Calculated properties

PBEsol gives HfMnP in #189 an average volume per atom of 13.6 Å³/atom.
r2SCAN gives Sr2Mn2As2O in #11 a calculated density of 4.65 g/cm3, a formation energy ΔEcp relative to the most competing phases of 58 meV per atom and a cohesive energy of 4.12 eV/atom.
r2SCAN predicts that CsMnSb in #129 has an average volume per atom of 34.4 Å³/atom.
HSE06 gives Li2CaSn in #186 a ΔHf of -0.52 eV/atom.
r2SCAN+U fit to orders, Monte Carlo gives perovskite TlMnF3 a Néel point from a spin-model fit to magnetic orders of 66 K. Experiment gives it a Néel temperature of 76 K (cubic perovskite, magnetostriction temperature dependence).
r2SCAN gives Mo2Al3 in #164 a net magnetization of 0.00 Bohr magnetons per atom.
r2SCAN predicts that Ca2Rh2Sb in #15 has a ΔHf of -0.77 eV/atom.
r2SCAN gives TaV3Re4 in #229 a bulk modulus of 300 GPa.
r2SCAN+D4 gives S2F2 in C2 an average volume per atom of 22.4 Å³/atom.
PBEsol predicts that TmNi4In in #216 has an average volume per atom of 13.7 Å³/atom. As measured, TmNi4In (F-43m) has a volume of 14.25 Å³/atom (diffraction).
r2SCAN+rVV10 predicts that CoC4N3 in C2/m has a largest atomic magnetic moment of 1.66 Bohr magnetons, a μ0M of 0.00 T and an energy of the lowest non-ferromagnetic order relative to the ferromagnetic state of -81 meV per magnetic atom.
r2SCAN gives LiMnCrF6 in #163 a ΔHf of -3.08 eV/atom.
r2SCAN gives CaSi3 in #139 a ΔHf of -0.16 eV/atom.
r2SCAN gives LiCrMoCl7 in C2 (remark: the magnetic order is undecided) a largest atomic magnetic moment of 2.73 Bohr magnetons, a μ0M of 0.00 T and an energy of the lowest non-ferromagnetic order relative to the ferromagnetic state of -15 meV per magnetic atom.
r2SCAN gives Lu3Mg2CrS8 in #166 a net magnetization of 0.00 Bohr magnetons per atom.
HSE06 gives ordered TlAgI0.5Cl1.5 in #42 a calculated minimum direct band gap of 2.43 eV.
r2SCAN+rVV10 gives Tl3SrInTe3 in #42 a bulk modulus of 31 GPa.
r2SCAN predicts that HfFe3Co8Al4 in #221 has a net magnetization of 1.00 Bohr magnetons per atom.
r2SCAN+rVV10 predicts that PaUO5 in Ima2 has a calculated minimum direct band gap of 1.42 eV.
r2SCAN+U predicts that Zn2Ni3TeO8 in #166 has a ΔHf of -1.41 eV/atom.
r2SCAN+U+rVV10 gives MoO3·2H2O in #1 a net magnetization of 0.00 Bohr magnetons per atom.
r2SCAN predicts that LaWRu4Ge3 in #123 has an average volume per atom of 16.8 Å³/atom.
r2SCAN gives Na3WN3 in Aem2 a net magnetization of 0.00 Bohr magnetons per atom.
PBEsol, harmonic predicts that BiXeBr3 in #214 (element: Xe) has a lowest zone-centre optic phonon wavenumber calculated with PBEsol (negative when imaginary) of 10 cm-1, a PBEsol maximum zone-center phonon frequency without the nonanalytic term of 156 cm-1, a lowest phonon frequency at cell-doubling q-points (PBEsol, negative if imaginary) of 9 cm-1, a PBEsol frequency of the most unstable phonon mode (negative, or 0 if no mode is unstable) of 0 cm-1, a maximum phonon frequency (PBEsol) of 171 cm-1 and a mean vibrational frequency calculated with the PBEsol functional of 73 cm-1.
r2SCAN+rVV10 predicts that Ba(PF6)2 in #113 has a ΔHf of -3.18 eV/atom.
r2SCAN predicts that Ba2CeSbO6 in #12 has an average volume per atom of 15.9 Å³/atom.
r2SCAN+rVV10 predicts that Rb2(N3)Br in P4/mbm has a calculated density of 3.50 g/cm3, a formation energy ΔEcp relative to the most competing phases of -7 meV per atom and a cohesive energy of 3.75 eV/atom.
HSE06 predicts that ordered Bi2Te1.5Se1.5 in #160 has a calculated bandgap energy of 0.68 eV.
r2SCAN+rVV10 gives AuCOCl in Cmcm a ΔHf of -0.53 eV/atom.
r2SCAN predicts that MnNbAsO2 in #40 has a ΔHf of -1.72 eV/atom.
PBE predicts that NbMoC2 in #166 has a net magnetization of 0.00 Bohr magnetons per atom.
PBEsol+DMFT at 600 K with a fixed double counting gives Ni3Te2 in #11 a magnetic-ion contribution to the states at the poorer edge of the DMFT gap (0 if there is no gap or a wide band sets it) of 0.0 %.